DFT results

[GW (G0W0 from PBE)] hexagonal H2CdO2, -2.4% biaxial strain in the (0001) plane, other dimensions held: computed energy gap = 3.41 eV; vs measured: H2CdO2 (P-3m1): band gap 4.45 eV (nanostructure, 40 nm, optical absorption)
[PBEsol] sodium lanthanum titanate (NaLaTi2O6) in P4/mmm: lattice parameter along the a axis = 3.849 Å, unit cell dimension c = 7.789 Å, theoretical density = 5.090 g/cm³, average distance from each atom to its closest neighbor = 2.075 Å
[PBEsol] HfTiN2 in P-6m2, -3% biaxial strain in the (10-10) plane, other dimensions held: computed energy gap = 0.00 eV
[PBEsol] Pt3Cd3Zn2 intermetallic in Pmm2: V/N = 16.1 A^3/atom
[PBE+D3(BJ)] VNbSe4 (vanadium niobium selenide) in P-6m2, -0.8% biaxial strain in the (0001) plane: V/N = 20.0 A^3/atom
[PET-OMAD-S (machine-learned potential)] ordered Sn0.25Ge0.75 in P-3m1, +3% biaxial strain in the (0001) plane: lowest zone-center optical phonon frequency (negative if imaginary) = 32.88 1/cm
[PBEsol] ReSSe, nanosheet (remark: doubtful): WF = 4.32 eV
[rVV10] Sn2AsBr in Amm2, at 2 GPa: maximum first-shell Sn–neighbour separation r_max = 3.108 Å, relative change in volume ΔV/V0 = -5.770 %
[AM05] θ-tantalum nitride (remark: without LO-TO splitting): highest phonon wavenumber at q = 0 (without LO–TO splitting) = 552 1/cm
[PET-MAD-S 1.6+D3(BJ) (machine-learned potential)] ordered Hf0.5Ti0.5O2 in P21/m, at 6 GPa: V/N = 10.3 A^3/atom
[PBE] gallium(II) sulfide (GaS), nanosheet, +1.5% biaxial strain in its plane: average distance from each atom to its closest neighbor = 2.374 Å, vertical height h between the lowest and highest atoms = 4.597 Å, minimum first-shell coordination distance d_min of S = 2.374 Å, maximum first-shell S–neighbour separation r_max = 2.374 Å
[PET-OMat-S (machine-learned potential)] YZrNi4 intermetallic in F-43m, at 15 GPa: V/N = 13.4 A^3/atom